{"compound": "trigonal Ba2TiVS6", "space_group": "P-3m1, no. 164", "system": "biaxially strained by +1.5% in the (11-20) plane, cell otherwise fixed", "method": "LDA", "average nearest-neighbour interatomic distance [Å]": 2.542, "shortest Ti nearest-neighbour distance [Å]": 2.396, "longest center-to-vertex distance in the Ti coordination polyhedron [Å]": 2.402}
{"compound": "Ni3PdGe4", "space_group": "Pm", "method": "GGA-PBEsol", "a [Å]": 5.425, "b [Å]": 3.472, "length of lattice vector c [Å]": 5.874, "density [g/cc]": 8.602, "average nearest-neighbour interatomic distance [Å]": 2.363, "conventional-cell β [deg]": 90.24}
{"compound": "orthorhombic ordered Sn0.5Si0.5O2", "space_group": "Cmmm, no. 65", "system": "+0.5% equibiaxial strain in (001)", "method": "rigid-ion Morse (force field)", "V/N [A^3/atom]": 10.1}
{"compound": "PbGe3SSe3", "space_group": "R3m", "method": "GGA-PBE", "computed VBM–CBM gap [eV]": 0.46}
{"compound": "trigonal MgCoO2", "space_group": "P3m1, no. 156", "method": "CHGNet 0.3.0 (machine-learned potential)", "remark": "not the ground state", "bulk modulus B_0 [GPa]": 92}
{"compound": "InSi2VO8", "space_group": "I-4m2", "method": "PET-MAD-S 1.6 (machine-learned potential)", "wavenumber of the lowest-lying optical phonon at the Brillouin zone centre (negative if imaginary) [1/cm]": 126.1}
{"compound": "HfN", "space_group": "P63/mmc", "method": "r²SCAN", "remark": "without LO-TO splitting", "maximum zone-center phonon frequency (no LO-TO splitting) [1/cm]": 656}
{"compound": "In2NAs", "space_group": "R3m", "system": "+2% uniaxial strain along [0001], other dimensions held", "method": "MACE-MPA-0 (machine-learned potential)", "strain energy E_s [meV per atom]": 3.611, "uniaxial stress (+ tensile, − compressive) [GPa]": 2.575}
{"compound": "2H-silicon carbide", "space_group": "P63mc, no. 186", "method": "HSEsol", "computed lowest direct bandgap [eV]": 4.963, "measured": "SiC (cubic, F-43m): smallest direct gap 6.0 eV (300 K)"}
{"compound": "orthorhombic Fe3Co2Ni", "space_group": "Cmmm, no. 65", "method": "EAM (force field)", "remark": "doubtful: it relaxed to a cell whose proportions differ from the given one's by over 8%", "V/N [A^3/atom]": 11.4}
{"compound": "ZrSnSSe3", "system": "sheet", "method": "HSEsol", "remark": "doubtful: the step to a band edge, which was taken from another method's bands, may not hold here", "ionization potential (IP) [eV]": 6.32}
{"compound": "trigonal GaAl5Sb6", "space_group": "P3m1, no. 156", "method": "r²SCAN", "computed VBM–CBM gap [eV]": 1.05}
{"compound": "tetragonal Al4As3PO16", "space_group": "I-4, no. 82", "system": "uniaxially strained by -1.5% along [001]", "method": "GGA-PBE", "computed VBM–CBM gap [eV]": 4.37}
{"compound": "B20 manganese monogermanide", "system": "-1.5% equibiaxial strain in (001)", "method": "GGA-PBEsol", "V/N [A^3/atom]": 12.6}
{"compound": "monoclinic AlB2N2P", "space_group": "Cm, no. 8", "method": "GW (G0W0 from PBE)", "computed lowest direct bandgap [eV]": 3.019}
{"compound": "wurtzite ZnO", "space_group": "P63mc", "system": "-0.75% biaxial strain in the (0001) plane", "method": "SevenNet-0 (machine-learned potential)", "strain energy E_s [meV per atom]": 0.919, "direction-averaged in-plane stress σ_ip (positive for tension) [GPa]": -1.585}
{"compound": "orthorhombic MgZr2O5", "space_group": "Cmcm, no. 63", "method": "rigid-ion Morse (force field)", "wavenumber of the lowest-lying optical phonon at the Brillouin zone centre (negative if imaginary) [1/cm]": 64.52}
{"compound": "ordered GaTe0.5Se0.5", "system": "sheet, uniaxial strain ε_yy = +1%, y in-plane and ⊥ shortest lattice vector", "method": "r²SCAN", "remark": "doubtful", "electron affinity χ [eV]": 4.12}
{"compound": "In2PSb", "space_group": "P-4m2", "system": "P-4m2 order with 33% unlike pairs", "method": "PBE+D3", "remark": "doubtful: it includes the strain energy of another functional's geometry", "enthalpy of formation [eV per atom]": -0.13}
{"compound": "famatinite-type Cu3SbSe4", "system": "shear strain of +3% between the [110] and [001] directions", "method": "MACE-MPA-0 (machine-learned potential)", "strain energy E_s [meV per atom]": 1.201, "shear stress τ [GPa]": 0.543}
{"compound": "YTaO4", "space_group": "Pmn21", "method": "r²SCAN", "V/N [A^3/atom]": 21.9, "measured": "YTaO4 (P2/c): volume 12.21 Å³/atom (diffraction)"}
{"compound": "In2GeSiO7", "space_group": "Cm", "system": "+3.6% biaxial strain in the (001) plane, other dimensions held", "method": "GGA-PBE", "strain energy E_s [meV per atom]": 27.20, "direction-averaged in-plane stress σ_ip (positive for tension) [GPa]": 9.142}
{"compound": "orthorhombic Cs2Se3", "space_group": "Cmc21, no. 36", "method": "r2SCAN+D3(BJ)", "remark": "doubtful: it includes the strain energy of another functional's geometry", "enthalpy of formation [eV per atom]": -1.00}
{"compound": "rhombohedral CuZn4O5", "space_group": "R3m, no. 160", "method": "GGA-PBE", "magnetization M [μB per atom]": 0.05}